DFT results

When CuGaMoO5 (P2_1/c, no. 14) is calculated with r²SCAN, the volume is 11.7 Å³ per atom.
We ran r²SCAN on Mo4CP2 (Pbam) and found that its volume is 13.6 Å³ per atom.
We ran r²SCAN on MnAs (manganese monoarsenide) (R-3m, no. 166) and found that its volume is 17.7 Å³ per atom. In the lab, MnAs (Pnma) shows a volume of 16.73 Å³/atom (diffraction).
We ran r²SCAN on Sc4BN5 (P2_1, no. 4) and found that its volume is 10.8 Å³ per atom.
We ran r²SCAN+rVV10 on LaTiAs2 (Cmcm, no. 63) and found that its volume is 23.3 Å³ per atom.
We ran r²SCAN on TiMn7Co16Si8 (Fm-3m, no. 225) and found that its volume is 11.0 Å³ per atom.
We ran r²SCAN on Ti3Rh5 (Pbam, no. 55) and found that its volume is 14.3 Å³ per atom. In experiments on it, the volume is 14.24 Å³/atom (diffraction).
We ran r²SCAN on Zn3GaN3 (P6_3/mmc, no. 194) and found that its volume is 12.4 Å³ per atom.
When Bi3GaTe6 (P2_1/c, no. 14) is calculated with r²SCAN, the volume is 36.3 Å³ per atom.
When AgCo2InTe6 (P2_1, no. 4) is calculated with r²SCAN+rVV10, the volume is 26.9 Å³ per atom.
When LiAg2F6 (Pc, no. 7) is calculated with r²SCAN, the volume is 12.9 Å³ per atom.
When Fe14O19(OH)4·H2O (C2, no. 5) is calculated with r²SCAN+U+rVV10, the volume is 9.1 Å³ per atom.
We ran r²SCAN+rVV10 on RuN2O7 (P2/m, no. 10) (no spin) and found that its volume is 14.4 Å³ per atom.
When LaY2PdAl3Si2 (Amm2, no. 38) is calculated with r²SCAN, the volume is 20.4 Å³ per atom.
When PtHfTeSe6 (P21/m) is calculated with r²SCAN+rVV10, the volume is 25.0 Å³ per atom.
We ran r²SCAN on Fe2Ga3 (P-3m1, no. 164) and found that its volume is 14.7 Å³ per atom.